We ran r²SCAN on the yttrium beryllium oxide Y$_{2}$BeO$_{4}$ in Pnma, #62 and found that its calculated least direct gap is 4.74 eV.
When Cu2MgSiSe2S2 in C2 is calculated with HSE, the calculated least direct gap is 2.50 eV.
We ran HSE on the rubidium copper bromide Rb$_{2}$CuBr$_{5}$ in P4/mmm, #123 and found that its calculated least direct gap is 0.18 eV.
When Ti3GeO8 in Immm is calculated with HSE, the calculated least direct gap is 3.08 eV and the calculated band gap with spin-orbit coupling is 3.08 eV.
When the aluminum oxide Al$_{2}$O$_{3}$ in Pbcn, #60 is calculated with HSE, the calculated least direct gap is 7.56 eV. As measured, Al2O3 (hR10, R-3c) has a band gap of 8.7 eV (ceramic, >99% purity).
We ran HSE on ZnAlSbTe in Pmc21 and found that its calculated least direct gap is 2.04 eV.
We ran HSE on the barium hafnium oxide Ba$_{2}$HfO$_{4}$ in I4/mmm, #139 and found that its calculated least direct gap is 5.05 eV and its calculated band gap with spin-orbit coupling is 4.85 eV.
When the lutetium titanium tantalum oxide LuTiTaO$_{6}$ in P2$_{1}$/c, #14 is calculated with HSE, the calculated least direct gap is 5.27 eV, the density is 8.01 g/cm³ and the energy above competing phases is 3 meV/atom.
We ran HSE on Na3As-type Na$_{3}$P and found that its calculated least direct gap is 1.10 eV.
When the aluminum antimonide AlSb in F$\bar{4}$3m, #216 is calculated with HSEsol, the calculated least direct gap is 2.36 eV, the calculated band gap with spin-orbit coupling is 1.45 eV, the density is 4.29 g/cm³ and the energy above competing phases is -262 meV/atom. When AlSb (F-43m) is measured, the smallest direct gap is 2.39 eV (zincblende, 0 K), the band gap is 1.6 eV and the density is 4.26 g/cm³ (300 K).
When the barium cobalt oxide Ba$_{2}$CoO$_{4}$ in P2$_{1}$/c, #14 is calculated with r2SCAN+U, the calculated least direct gap is 1.81 eV.
When GaP$_{3}$O$_{9}$ in Cc, #9 is calculated with HSE, the calculated least direct gap is 7.30 eV and the calculated band gap with spin-orbit coupling is 7.26 eV.